Simulation summary

DFT (LDA) run on InSbSeTe2, two-dimensional (2D) nanosheet, both in-plane lattice constants changed by -0.5% (remark: doubtful) finished: ionization potential = 5.58 eV
mBJ run on HfZrGe2O8 (I-4) finished: mean electron effective mass = 1.86 electron masses
DFT-PBEsol run on MoSi6W2 (No. 69), -1.5% [001] uniaxial strain finished: longest distance from Mo to its first shell of neighbours = 2.624 Å, mean transverse strain = 0.206 %
DFT-PBE run on body-centered cubic Na finished: elastic constant C44 = 6.09 GPa, Poisson's ratio (Hill average) = 0.344 [experiment: C44 = 4.19 GPa (single crystal, 299 K, low reliability), Poisson's ratio = 0.34 (bcc, 298 K, annealed)]
HSE06@PBE run on MgZnCl4 (P2/m) finished: computed band gap = 5.73 eV
DFT-PBE run on A-type O3Y2 finished: mean electron effective mass = 0.80 electron masses
DFT-PBEsol run on Ni2InSb (P4/mmm) finished: density = 9.413 g/cm³, mean distance to the nearest neighbour = 2.728 Å, lattice constant a = 4.380 Å, lattice constant c = 3.255 Å, mean distance from the Ni site to its 12 nearest neighbours = 2.851 Å
DFT-r2SCAN run on FeO6Y3 (No. 36) finished: net magnetic moment = 0.50 μB per atom
DFT (LDA) run on CaO4SrV (No. 107), +6.75% shear, axes [001] and [110] finished: density of states within about 0.2 eV of the Fermi level = 0.326 states/eV per atom, spin polarisation near the Fermi level = 78.76 %, largest spin moment on one atom = 0.670 μB
WC run on CuMnP (No. 129), uniaxially strained by +2.4% along [100], zero transverse strain finished: density of states within about 0.2 eV of the Fermi level = 0.253 states/eV per atom, largest spin moment on one atom = 3.170 μB
DFT-PBE run on ordered CdSe0.75Te0.25 (No. 156), +1.2% (0001) biaxial strain finished: energy relative to the unstrained cell = 1.709 meV/atom, mean in-plane stress, positive in tension = 0.849 GPa
DFT-PBEsol run on La2NiS6Ti (No. 225) finished: lattice constant a = 9.148 Å, density = 5.004 g/cm³, mean distance to the nearest neighbour = 2.446 Å
DFT-PBE run on CaSn2Ti2 (No. 129) (remark: doubtful) finished: density of states within about 0.2 eV of the Fermi level = 1.531 states/eV per atom, spin polarisation near the Fermi level = 33.61 %
PET-OMat-S (machine-learned potential) run on rock salt CTi (No. 225), +1% (111) biaxial strain finished: volume = 10.3 Å³ per atom [experiment: unstrained CTi (Fm-3m): volume = 10.13 Å³/atom (diffraction)]
DFT-PBEsol run on Ga6NP5 (C222) finished: hole mass (harmonic mean over directions) = 0.205 m_e
PBE0@PBE run on GaAlO3 (Cm) finished: computed band gap = 5.50 eV [experiment: GaAlO3 (alloy, R-3c): band gap = 6.45 eV (film, XPS energy-loss onset)]
DFT (LDA) run on GeN2Zn (No. 187), under an applied pressure of 6 GPa finished: computed band gap = 0.00 eV [experiment: GeN2Zn (Pna21) at ambient pressure: band gap = 3.2 eV (powder, diffuse reflectance at room temperature)]
DFT-PBE run on C7Ta5W2 (No. 166) finished: volume = 11.0 Å³ per atom
DFT-PBE run on Mg3N4Sc2 (No. 15), using the Mg3Al2N4 cell parameters finished: hole mass (harmonic mean over directions) = 0.787 m_e
r2SCAN+rVV10 run on LaO6Ti2Y (No. 123), using the LaYAl2O6 cell parameters finished: density of states within about 0.2 eV of the Fermi level = 0.350 states/eV per atom
WC run on Pb3HfNb2O9 (Cmmm), -3% biaxial strain in the (001) plane, other dimensions held finished: density of states within about 0.4 eV of the Fermi level = 0.289 states/eV per atom, energy relative to the unstrained cell = 39.02 meV/atom, mean in-plane stress, positive in tension = -16.85 GPa
PET-OMat-S (machine-learned potential) run on GeI6SrTl2 (No. 123), under an applied pressure of 1.5 GPa finished: volume = 43.9 Å³ per atom
DFT (LDA) run on MnPS3 (C2/m) (remark: doubtful) finished: hole mass (harmonic mean over directions) = 1.026 m_e
DFT-PBE run on ordered YSc0.5In0.5N2 (No. 12) finished: bulk modulus = 165 GPa
DFT-PBE run on Cu (Fm-3m), +0.8% biaxial strain in the (001) plane finished: computed band gap = 0.00 eV [experiment: unstrained Cu (Fm-3m): band gap = 0 eV (a metal, no gap)]
DFT-PBE run on Ga3Al2N5 (Imm2) finished: mean electron effective mass = 0.23 electron masses
DFT-PBE run on Ca5Mn17Sn8 (No. 38) finished: volume = 19.5 Å³ per atom
LDA+U run on CuO2Sn (No. 99) finished: computed band gap = 0.00 eV
PBE+U run on Eu3Sb4Zn3 (No. 220) finished: volume = 26.5 Å³ per atom
MACE-MPA-0 (machine-learned potential) run on Ge3SSe2 (P-3m1) finished: volume = 21.9 Å³ per atom
DFT-PBEsol run on B4Fe3Ni (No. 44), ε_biax = +2.4% in the (010) plane, all other strains zero finished: mean distance to the nearest neighbour = 1.982 Å, shortest distance from Ni to its first shell of neighbours = 2.147 Å, longest distance from Ni to its first shell of neighbours = 2.199 Å
DFT-PBEsol run on ordered In0.5Ga0.5TlSe2 (No. 10), +1% (001) biaxial strain finished: energy relative to the unstrained cell = 1.201 meV/atom, mean in-plane stress, positive in tension = 0.877 GPa